Q: What does PBE give for a neutral N-site vacancy (site 7 of 8) in In2GaAl5N8 [No. 156] (48-atom cell, μi = μi(pure element))?
A: The formation enthalpy is 5.25 eV.

Task: estimate the LDA result for a 2D sheet of Ta2WS6 [No. 8] (N = 2 layers).
Answer: density of states within about 0.2 eV of the Fermi energy 0.545 states/eV per atom

Q: What does MS2 give for neutral antisite Ga on the As sublattice in Ga2Al3P3As2 [No. 44] (30-atom cell, μi = μi(pure element)) (remark: doubtful: it includes the strain energy of another functional's geometry)?
A: The formation enthalpy is 3.37 eV.

Task: estimate the PBE0 result for a P-on-O substitution (site 2 of 4) in HfZrTi2O8 [No. 35] (x_P = 12.5%).
Answer: calculated energy gap between occupied and unoccupied states 1.761 eV, total spin magnetic moment of the cell 1 μ_B and max. atomic spin moment ms 0.352 μ_B

When Ge (Fd-3m) is measured, the volume is 22.64 Å³/atom (298 K, diffraction).
Task: estimate the LDA result for Ge.
Answer: volume per atom 21.8 Å^3/atom

Q: What does BLYP give for the (100) surface of B3N2As [Imm2] (8.6 Å film)?
A: The conduction band minimum below the vacuum level is 3.83 eV.

Q: What does MACE-MPA-0 (machine-learned potential) give for neutral antisite Se on the Ga sublattice (next to 1 Ga, 1 S and 2 Se) in a sheet of ordered GaSe0.5S0.5 (36-atom cell, μi = μi(pure element))?
A: The formation enthalpy is 2.84 eV.

Q: What does PBE give for the (001) surface plane of Y2CdZrO6 [No. 14] (film thickness 5.8 Å)?
A: The mean NN distance is 2.070 angstrom, the slab thickness between the outermost nuclei is 4.660 angstrom and the shortest interatomic contact is 1.952 angstrom.

Q: What does rev-vdW-DF2 give for the (100) surface plane of Ta2Se [No. 129] (film thickness 8.4 Å)?
A: The work function Φ is 4.26 eV.

Task: estimate the PBE result for ordered In0.5Al0.5P [No. 8].
Answer: highest Γ-point phonon frequency of the simulation cell 407.8 cm⁻¹

Q: What does mBJ give for a Sb-on-Cd substitution in ordered Cd0.5Zn0.5S [No. 156] (x_Sb = 25%)?
A: The max. atomic spin moment ms is 0.277 μ_B.

Task: estimate the r2SCAN result for Pt substituting for Ru in B2 RuAl [Pm-3m] (1 in 16) (remark: doubtful).
Answer: density of states within about 0.4 eV of the Fermi energy 0.637 states/eV per atom